With SevenNet-l3i5 (machine-learned potential), we obtain for Mg3Zn5O8 [Pm] (Pm order with 42% unlike pairs) an E$_{rel}$ (reference: Pm ordering, 46% unlike pairs) of 0.986 meV per atom. Calculations on cubic cesium tin bromide (ε$_{biax}$ = +1.2% in the (111) plane) with GW (G0W0@PBE) yield a computed minimum direct band gap of 0.815 eV. Calculations on rhombohedral GeMnO$_3$ [R-3, no. 148] with DFT (LDA) yield a mean atomic volume of 12.2 Å³ per atom. When GeMnO3 (Pbca) is measured, the volume is 12.07 Å³/atom (diffraction). Calculations on α-gallium(III) oxide with CHGNet 0.3.0 (machine-learned potential) yield a mean atomic volume of 10.0 Å³ per atom. Experimentally, Ga2O3 (C2/m) has a volume of 10.44 Å³/atom (273 K, diffraction). Calculations on hcp silver (+1% [0001] uniaxial strain) with DFT (LDA) yield a min. optical phonon freq. at Γ (imag. as negative) of 71.05 1/cm. Calculations on monoclinic copper germanium telluride [Cc, no. 9] with DFT-PBEsol yield a ρ of 6.158 g/cm3, a mean NN distance of 2.541 Å, an a of 7.257 Å, a b of 12.59 Å, a lattice parameter c of 7.293 Å and a conventional unit-cell parameter β of 109.4 deg. In experiments on Cu2GeTe3 (tetragonal), the density is 5.95 g/cm³ (experimental, not X-ray). Calculations on MgGeN2 [R3m] (+1.5% biaxial strain in the (0001) plane, other dimensions held) with DFT-PBEsol yield an energy relative to the unstrained structure of 5.645 meV per atom and a mean in-plane normal stress in the tension-positive convention of 5.000 GPa. Calculations on LiZnB2 [P-6m2] (at 6 GPa) with revTPSS yield a computed VBM–CBM gap of 0.00 eV. Calculations on rhombohedral zinc metastannate [R32, no. 155] (fixed CdSnO$_3$ cell) with DFT-PBE (remark: doubtful) yield a hole conductivity effective mass (directional harmonic mean) of 2.611 m₀. Calculations on trigonal CrTiHfN$_3$ [P3m1, no. 156] (+2.4% [0001] uniaxial strain) with DFT-PBEsol yield a DOS within ~0.4 eV of E$_F$ of 0.353 states/eV per atom, a largest single-site spin moment (m$_{max}$) of 2.165 Bohr magnetons, an energy relative to the unstrained structure of 5.509 meV per atom and an applied uniaxial stress (σ > 0 for tension) of 7.784 GPa. Calculations on hexagonal Cs$_3$ClBr$_2$ [P-6m2, no. 187] with PET-MAD-S 1.6 (machine-learned potential) yield an elastic stiffness coefficient c$_{44}$ of 8.33 GPa, a Poisson's ratio (Hill) of 0.312, a longitudinal wave speed c$_L$ in a polycrystal of 2.353 km/s, a transverse sound velocity v$_t$ of the polycrystalline aggregate of 1.230 km/s and a θ$_D$ from elastic constants of 114.0 K. Calculations on tetragonal PbAl$_2$SnO$_6$ [P4/mmm, no. 123] with PET-OMat-S (machine-learned potential) yield a mean atomic volume of 10.8 Å³ per atom. Calculations on TaNbN2 [P4/mmm] with DFT-PBEsol yield a mean atomic volume of 10.5 Å³ per atom. Calculations on orthorhombic ZrSiSe$_4$ [Cmmm, no. 65] with DFT (LDA) yield a DOS within ~0.2 eV of E$_F$ of 0.178 states/eV per atom. With GW (G0W0@PBE), we obtain for rhombohedral sodium bismuth fluoride [R-3m, no. 166] a computed minimum direct band gap of 7.022 eV. Calculations on tetragonal CuZn$_2$AlS$_4$ [I-42m, no. 121] with PW91 yield a computed minimum direct band gap of 1.799 eV.